Calculated properties

a search for hops corrected in HSE06 (with a learned potential, which alone relaxed some or all structures) gives ilmenite-type zinc metagermanate a HSE06 migration barrier of interstitial Cu along the lowest-energy path of 0.854 eV.

HSE06+D3 gives ordered Hg0.2Cd0.8Se in R3m, rhombohedral a computed Eg^dir of 1.02 eV, a computed Eg^SOC of 0.90 eV, a crystallographic density Dx of 6.24 g/cm^3 and an E_hull (compound itself excluded from the hull) of 1 meV/atom.

HSE predicts that Ga8P8Se31S in P1 has a computed Eg^SOC of 2.19 eV.

HSE06+D3 predicts that magnesium thioaluminate in R-3m, rhombohedral has a computed Eg^dir of 3.36 eV, a crystallographic density Dx of 2.48 g/cm^3 and an E_hull (compound itself excluded from the hull) of 60 meV/atom. Experiment gives MgAl2S4 (Pnma) a band gap of 4.33 eV (single crystal, 13 K, optical absorption).

r²SCAN gives a (100)-oriented surface of raspite (lead tungstate) in P2_1/c, monoclinic a surface energy per unit area of 0.29 J/m2.

HSE predicts that KSb2Se4 in P-1, triclinic has a computed Eg^dir of 1.99 eV.

r²SCAN predicts that CrB-type ZrNi has a bulk elastic modulus of 147 GPa.

r²SCAN gives ZrNbAg in P4/nmm, tetragonal an atomic volume of 19.2 Å3/atom.